Crystal & Space group & experiment & Method & Formation energy [eV/atom] \\
\hline
Si7C & P-43m & - & DFT-r2SCAN & 0.19 \\
AgMgGaSe$_{3}$ & C222$_{1}$, orthorhombic & - & DFT-r2SCAN & -0.84 \\
TiSi2O6 & C2/c & - & r2SCAN+rVV10 & -3.14 \\
Hf$_{4}$AuC$_{2}$N & R$\bar{3}$m, rhombohedral & - & DFT-r2SCAN & -1.18 \\
In17TcSe27 & P1 & - & r2SCAN+rVV10 & -0.64 \\
DyNbO$_{4}$ & I4$_{1}$/a, tetragonal & - & DFT-HSE06 & -3.30 \\
ScZr3 & P63/mmc & - & DFT (LDA) & -0.02 \\
AgCuHgGeTe$_{4}$ & I$\bar{4}$, tetragonal & - & DFT-HSE06 & -0.21 \\
Sr$_{8}$Bi$_{5}$Br & I$\bar{4}$, tetragonal & - & r2SCAN+rVV10 & -1.29 \\
Cu$_{16}$Fe$_{8}$CrSi$_{7}$Se$_{32}$ & C2, monoclinic & - & DFT-r2SCAN & -0.37 \\
Ba7ScW8O32 & I-4 & - & B3LYP & -2.86 \\
CaNi$_{4}$P$_{3}$ & P4/mmm, tetragonal & - & DFT-r2SCAN & -0.76 \\
Zr$_{2}$SiAsTe$_{2}$ & P$\bar{4}$m2, tetragonal & - & r2SCAN+rVV10 & -0.98 \\
MgHf$_{3}$Pt$_{2}$ & Pmc2$_{1}$, orthorhombic & - & DFT-r2SCAN & -0.82 \\
Cu$_{8}$MnSn$_{3}$Se$_{4}$S$_{8}$ & Cm, monoclinic & - & DFT-r2SCAN & -0.44 \\
CoGa$_{7}$Mo$_{8}$O$_{32}$ & Fmm2, orthorhombic & - & r2SCAN+U & -1.98 \\
TbSb$_{3}$Te$_{6}$ & P2$_{1}$/m, monoclinic & - & r2SCAN+rVV10 & -0.49 \\
Zr$_{8}$C$_{3}$N$_{4}$ & R$\bar{3}$m, rhombohedral & - & DFT-r2SCAN & -1.50 \\
LuWO4 & P2/c & - & DFT-HSE06 & -2.73 \\
Sr$_{3}$SnCl$_{8}$ & I4/mmm, tetragonal & - & DFT-r2SCAN & -2.41 \\
Ag3PTe4 & Pmn21 & - & r2SCAN+rVV10 & 0.04 \\
C15 ZrMo$_{2}$ & Fd$\bar{3}$m, cubic & formation enthalpy = -17.4 kJ/mol (powder, high-temperature direct synthesis calorimetry) & DFT-r2SCAN & -0.13 \\
Zr$_{63}$Zn & Im$\bar{3}$m, cubic & - & DFT-r2SCAN & 0.10 \\
HfTi2Sn & Cmcm & - & DFT-r2SCAN & -0.34 \\